## Sc2SeSF2 (space group P21/m), 4 + 4 superlattice
HSE results
average bond length from S to its 13 closest atoms: 2.920 Å
average bond length from Se to its 13 closest atoms: 2.973 Å

## Zr2Co (space group I4/mmm)
MACE-MPA-0 (machine-learned potential) results
V/N: 18.6 A^3/atom
experiment: Zr2Co (I4/mcm): volume 18.62 Å³/atom (diffraction)

## HfTiFe8Zn2 (space group P-4m2), superlattice with 1/1 periodicity
r²SCAN results
remark: doubtful: differences from other cells or methods may come from unequal k-meshes, smearings or other settings
net magnetization: 1.12 μ_B/atom

## MgZr2In (space group P4/mmm)
HSE results
V/N: 21.8 A^3/atom

## C15 ZrV2
DFT-LDA results
E_f: 0.04 eV per atom

## MgCo2Zn3Si2 (space group P3m1)
GGA-PBEsol results
density of states N(E) averaged over approximately EF ± 0.4 eV: 0.317 states/eV per atom

## Hf2Nb2C2SeS (space group P3m1), 2 + 2 superlattice
GGA-PBEsol results
V/N: 14.3 A^3/atom

## Au4In4BiSb (space group P-3m1), superlattice with 1/1 periodicity
r²SCAN results
V/N: 24.6 A^3/atom

## BaCuAs (space group Cmcm)
GGA-PBEsol results
density of states N(E) averaged over approximately EF ± 0.4 eV: 0.109 states/eV per atom

## Ag4Au2InSn (space group P3m1), superlattice with 1/1 periodicity
TPSS results
density of states N(E) averaged over approximately EF ± 0.4 eV: 0.290 states/eV per atom

## VZnAl2 (space group I-4m2)
vdW-DF results
remark: doubtful: it includes the strain energy of another functional's geometry
E_f: -0.14 eV per atom

## AgAlGaS3Br (space group Cm), superlattice with 1/1 periodicity
r²SCAN results
calculated electronic band gap: 2.04 eV

## LaCePt8 (space group P4/nmm), superlattice with 2/2 periodicity
r²SCAN results
E_f: -0.61 eV per atom

## Al3SbTe2 (space group I4/mmm)
BEEF-vdW results
calculated electronic band gap: 0.00 eV

## V2CSn MAX phase
HSE results
density of states N(E) averaged over approximately EF ± 0.4 eV: 0.503 states/eV per atom

## HfRuGe (space group Pnma)
GGA-PBEsol results
V/N: 16.1 A^3/atom

## PbTiS3 (space group Pm-3m)
r²SCAN results
density of states N(E) averaged over approximately EF ± 0.4 eV: 0.249 states/eV per atom

## Mg2Y3Al (space group P-3m1)
r²SCAN results
density of states N(E) averaged over approximately EF ± 0.4 eV: 0.783 states/eV per atom

## W3Au (space group Pm-3n)
HISS results
calculated electronic band gap: 0.00 eV

## Sc2Ru3Co (space group R-3m)
HSE results
calculated electronic band gap: 0.00 eV

## Nb2IrPtSi2 (space group P21/c), superlattice with 2/2 periodicity
TM results
remark: doubtful: it includes the strain energy of another functional's geometry
E_f: -0.94 eV per atom

## Mn2CoRhZn4 (space group P4/mmm), 2 + 2 superlattice
HSE results
remark: doubtful: it includes the strain energy of another functional's geometry
E_f: -0.21 eV per atom

## Mg2Ag2AsP (space group P4/nmm), 2 + 2 superlattice
mTASK results
mh* (harmonic average over directions): 0.115 mₑ

## Cs2Cd2PSb (space group P4mm)
WC results
density of states N(E) averaged over approximately EF ± 0.4 eV: 0.111 states/eV per atom